TiCa2GeN4 [I-4] by LDA → mean electron effective mass 1.00 m_e
Be2MnV2O6 [Pnnm] by r2SCAN → largest spin moment on one atom 4.440 μB
CdCo22B6 [Fm-3m] by PBE → volume 10.0 Å³/atom
NbWSi2 [Pmc21] by LDA (remark: doubtful: it includes the strain energy of another functional's geometry) → formation energy -0.32 eV/atom
Si3C5 [P-43m], -2.25% biaxial strain in the (001) plane, other dimensions held by PBE → theoretical smallest direct gap 1.220 eV
ordered Sn0.5Ge0.25Si0.25 [R3m] by RPBE → volume 30.4 Å³/atom
Pb4HgPd [I422], under uniaxial strain of -2% in the [001] direction by r2SCAN → density of states within about 0.2 eV of the Fermi level 0.393 states/eV per atom, energy relative to the unstrained cell 1.631 meV/atom, uniaxial stress, positive in tension -0.989 GPa
CaAgAs [P63/mmc], +1% uniaxial strain along [11-20] by SevenNet-l3i5 (machine-learned potential) → volume 22.9 Å³/atom; vs measured: unstrained CaAgAs (P-62m): volume 21.32 Å³/atom (diffraction)